According to GGA-PBEsol, ScGaAl2N4 (Pm) (+2.25% uniaxial strain along [010]) has a static ε_r of 10.9.

According to GGA-PBE, LiInO2 (Cmmm) has a static ε_r of 7.8.

According to PBE+D3(BJ), WMoS₄ (P6̄m2) has a static ε_r of 12.3.

At the GGA-PBE level, wurtzite CdS (P63mc) (+1.5% biaxial strain in the (0001) plane) (remark: doubtful) shows a static ε_r of 10.5. As measured, unstrained CdS (hexagonal, P63mc) has a static permittivity of 8.9 (single crystal).

At the r²SCAN level, HfSiC2 (P63mc) shows a static ε_r of 16.8.

At the GGA-PBEsol level, GaAlN₂ (P3m1) ((112̄0) biaxial strain, ε = -1%) shows a static ε_r of 9.3.

According to GGA-PBE, K3NaCr2O8 (P-3m1) has a static ε_r of 10.8.

According to GGA-PBE, cubic rubidium trifluorozincate ((111) biaxial strain, ε = +0.5%) has a static ε_r of 9.7.

According to GGA-PBEsol, ferroelectric LiTaO3 (R3c) has a static ε_r of 40.6. In experiments on it, the static permittivity is 45 (single crystal).

According to GGA-PBEsol, MgZn₂O₃ (I4̄m2) ((100) plane strained biaxially by +1%, remaining dimensions unchanged) has a static ε_r of 8.6.

According to GGA-PBEsol, Hf3N4 (I-43d) has a static ε_r of 14.3. Experimentally, Hf3N4 (amorphous) has a static permittivity of 30 (film, grown by atomic layer deposition).

According to GGA-PBEsol, K₄BeP₂ (R3̄m) (remark: doubtful) has a static ε_r of 8.5.

According to GGA-PBEsol, tetragonal LiYO2 (I41/amd) has a static ε_r of 28.2.

According to GGA-PBEsol, anatase TiO2 (I41/amd) (started as C2/c) has a static ε_r of 48.5. Experiment gives it a static permittivity of 31 (anatase, 298 K, at 1 MHz).

According to GGA-PBE, ScCu2GaO4 (P2/m) (on the lattice of ScCu2InO4) (remark: doubtful) has a static ε_r of 19.6.

At the GGA-PBEsol level, chalcopyrite magnesium silicon nitride shows a static ε_r of 9.1. Measurements on MgSiN2 (Pna21) find a static permittivity of 10 (powder).

According to PBE+D3(BJ), Mo2SSe3 (P3m1) (-0.75% biaxial strain in the (0001) plane) (remark: doubtful) has a static ε_r of 14.4.

According to PBE+D3(BJ), GeSiC2 (P-6m2) (+0.75% biaxial strain in the (0001) plane) has a static ε_r of 15.8.

At the r²SCAN level, hafnium zirconate (I4̄m2) (shear strain of +4.5% between the [110] and [001] directions) shows a static ε_r of 13.9. Experimentally, Hf0.5Zr0.5O2 (orthorhombic Pca2_1 (ferroelectric), Pca21) has a static permittivity of 32 (film, 10 nm, 300 K, capacitance-electric field measurement).

According to GGA-PBEsol, α-hexaboron monoxide (+1.6% [11̄00] uniaxial strain) has a static ε_r of 6.5.

According to GGA-PBEsol, Zn₂SSe (P3m1) ((0001) biaxial strain, ε = +3%) has a static ε_r of 10.4.

According to GGA-PBEsol, zinc-blende BP (F-43m) has a static ε_r of 9.4. Measurements on it find a static permittivity of 11 (zincblende, 300 K).

According to GGA-PBEsol, LiGaSiO4 (C2/m) (at 12 GPa) has a static ε_r of 9.4.

At the GGA-PBE level, t-hafnium dioxide shows a static ε_r of 136.7. As measured, HfO2 (phase not stated) has a static permittivity of 25 (bulk value).